Task: estimate the r²SCAN result for Cr2B (space group Fddd).
Answer: cell length a 4.189 Å, b-axis lattice constant 7.293 Å, lattice constant c 14.51 Å, mass per unit volume 6.882 g/cc, average nearest-neighbour interatomic distance 2.154 Å and minimum interatomic distance 2.103 Å
In the lab, it shows a = 4.261, b = 7.402, c = 14.704 Å (powder, X-ray diffraction, on the paper's own axes) and a density of 6.53 g/cm³ (orthorhombic, calculated from the unit cell).

Task: estimate the MS1 result for an Ir substitutional on Pt (Ir_Pt) in Pt3Yb (space group Pm-3m) (1/24 substitution) (remark: 4f moments left out).
Answer: density of states N(E) averaged over approximately EF ± 0.4 eV 0.737 states/eV per atom, net magnetic moment of the simulation cell (spin only) 0.003 μB and max. atomic spin moment ms 0.000 μB

Task: estimate the WC result for a Ge substitutional on In (Ge_In) in In2PdHf (space group P4/mmm) (1/16 substitution) (remark: doubtful: it includes the strain energy of another functional's geometry).
Answer: energy of substitution 0.08 eV

Task: estimate the rMS-RPBEl result for a neutral Al antisite on the Ga site (Al_Ga) in a sheet of AlGaSe3 (60 atoms per supercell).
Answer: CBM depth below vacuum 3.71 eV

Task: estimate the HSE06+D3 result for a nanosheet of AsP5 (space group Cm) (number of layers: 3).
Answer: cleavage energy Ecl 0.32 J/m²

Task: estimate the HSE result for a (110) slab of IrTi3 (space group Fm-3m) (4.4 Å thick layer).
Answer: workfunction 4.26 eV

Task: estimate the HSE06+D3 result for a sheet of SrTl2O2 (space group R-3m) (1 layer).
Answer: theoretical minimum vertical band gap 3.087 eV

Task: estimate the DFT-LDA result for ordered Ga0.375Al0.625P0.625As0.375 (space group Cm) (remark: doubtful: it includes the strain energy of another functional's geometry).
Answer: heat of formation -0.48 eV atom⁻¹